Calculated properties

r2SCAN run on ScTlS2 (P6_3/mmc, no. 194), biaxially strained by -1% in the (10-10) plane finished: V/N = 22.9 Å3/atom
PBEsol run on YGdCuO4 (Cmcm, no. 63) finished: theoretical bandgap = 0.00 eV
SevenNet-0 (machine-learned potential) run on ordered Zr0.25Ti0.75O2 (C222, no. 21) finished: formation energy from the elements = -3.14 eV atom⁻¹
PBEsol run on SnFeGe (Ima2, no. 46), in the ferromagnetic phase finished: formation energy from the elements = -0.04 eV atom⁻¹
EAM (force field) run on Fe3Ag (Pm-3m, no. 221) finished: B0 = 112 GPa
revPBE run on NbTa2 (P-3m1, no. 164) finished: V/N = 19.1 Å3/atom
r2SCAN run on perovskite KZnF3 (Pm-3m, no. 221), -2.25% uniaxial strain parallel to [001] finished: V/N = 13.2 Å3/atom [measured: unstrained KZnF3 (Pm-3m): volume = 13.29 Å³/atom (diffraction)]
PBE run on HfSi2 (Fddd) finished: density of electronic states g(E) within roughly 0.2 eV on either side of the Fermi level = 0.289 states/eV per atom
PBE run on KLaTi2O6 (Amm2, no. 38), shear strain of +3.38% between the [100] and [001] directions finished: electron effective mass = 1.02 m_e
r2SCAN run on HfNb5N6 (C2/m, no. 12), -1.2% uniaxial strain parallel to [100] finished: V/N = 10.9 Å3/atom
PBEsol run on Li2Br3 (R-3c) finished: a-axis length = 6.855 Å, lattice parameter c = 16.55 Å, D_calc = 3.751 g/cm^3, average nearest-neighbor distance = 2.593 Å, shortest Br–neighbor distance in the first coordination shell = 2.593 Å, d_max from Br to its first coordination shell = 2.735 Å
PBE run on WRuIr2O8 (Pmmm), -4.5% biaxial strain in the (001) plane finished: d_max from Ru to its first coordination shell = 2.005 Å, perpendicular strain ε⊥ along the (001) normal = 2.580 %
PBEsol run on Ti2Si3C5 (P3m1) (remark: doubtful) finished: hole effective mass (harmonic mean over directions) = 0.883 m_e
PET-OMat-S+D3(BJ) (machine-learned potential) run on CdPbSeTe (Pmm2, no. 25) finished: frequency of the lowest Γ-point optical mode (negative values denote imaginary frequencies) = 18.22 cm-1
PET-OMAD-S (machine-learned potential) run on LiYZnP2 (Pmmm) (remark: without LO-TO splitting) finished: highest Γ-point phonon frequency = 457 cm-1
PBE run on ordered Sc0.6In0.4N (I4/mmm, no. 139) (remark: without LO-TO splitting) finished: highest Γ-point phonon frequency = 611 cm-1
SevenNet-0 (machine-learned potential) run on HfZr2TiSe8 (P-4m2) finished: G_Hill = 17.87 GPa, Young's modulus (Voigt–Reuss–Hill average) = 50.52 GPa, C11 = 120.9 GPa, C12 = 101.2 GPa, C13 = 73.68 GPa, C33 = 141.1 GPa
PBEsol+D3(BJ) run on Ca3CSe (Pm-3m) finished: formation energy from the elements = -0.64 eV atom⁻¹
r2SCAN run on TaMoO4, 2D sheet, biaxial in-plane strain ε = -0.75% finished: density of electronic states g(E) within roughly 0.2 eV on either side of the Fermi level = 0.292 states/eV per atom
GFN1-xTB (tight binding) run on ordered InP0.6As0.4 (Cm, no. 8), [010] axis strained by +2.4%, remaining dimensions unchanged finished: energy difference ΔE with respect to the unstrained lattice = 4.461 meV/atom, uniaxial normal stress (compression negative) = 2.168 GPa
CHGNet 0.3.0 (machine-learned potential) run on beta-Si3N4 (P63/m), +2% biaxial strain in the (0001) plane, other dimensions held finished: energy difference ΔE with respect to the unstrained lattice = 12.41 meV/atom, direction-averaged in-plane stress σip (positive for tension) = 8.513 GPa
PBE run on MgCr6Al2GaAs3 (P-6m2), +0.5% biaxial strain in the (0001) plane finished: perpendicular strain ε⊥ along the (0001) normal = -0.203 %
PBE run on Ba3C (P6_3/mcm, no. 193), under biaxial strain of +1% in the (0001) plane, other dimensions fixed finished: average nearest-neighbor distance = 2.819 Å, shortest Ba–neighbor distance in the first coordination shell = 2.819 Å, d_max from Ba to its first coordination shell = 2.819 Å
HSE06@PBE run on Sn2SbTaO6 (I4/m, no. 87) finished: theoretical bandgap = 1.49 eV
PBE run on WHfO4 (Cmmm), on the lattice of WTiO4 finished: average nearest-neighbor distance = 1.968 Å, average nearest-neighbor distance at the 6-coordinate Hf site = 2.029 Å
rev-vdW-DF2 run on 1T-CrSe2, biaxially strained by +1.5% in the (0001) plane finished: V/N = 20.1 Å3/atom
HSE06@PBE run on MgCd2O3 (P-3m1, no. 164), under biaxial strain of +2% in the (0001) plane, other dimensions fixed finished: theoretical bandgap = 1.70 eV
r2SCAN run on HfVB2 (Pmn2_1, no. 31) finished: density of electronic states g(E) within roughly 0.2 eV on either side of the Fermi level = 0.393 states/eV per atom
PBE run on ordered Cd0.25Zn0.75Se0.75Te0.25 (Pmm2, no. 25) (remark: without LO-TO splitting) finished: highest Γ-point phonon frequency = 211 cm-1
PBE+U run on LaMnO3 (Pnma, no. 62) finished: formation energy from the elements = -3.02 eV atom⁻¹ [measured: formation enthalpy = -1425 kJ/mol (298.15 K, experimental standard enthalpy)]
MACE-MPA-0 (machine-learned potential) run on Fe5Co3 (C2/m, no. 12), biaxially strained by -1.2% in the (001) plane finished: V/N = 11.5 Å3/atom
PBE+D3(BJ) run on Li4SrSe2F2 (P4/mmm, no. 123) finished: electron effective mass = 0.53 m_e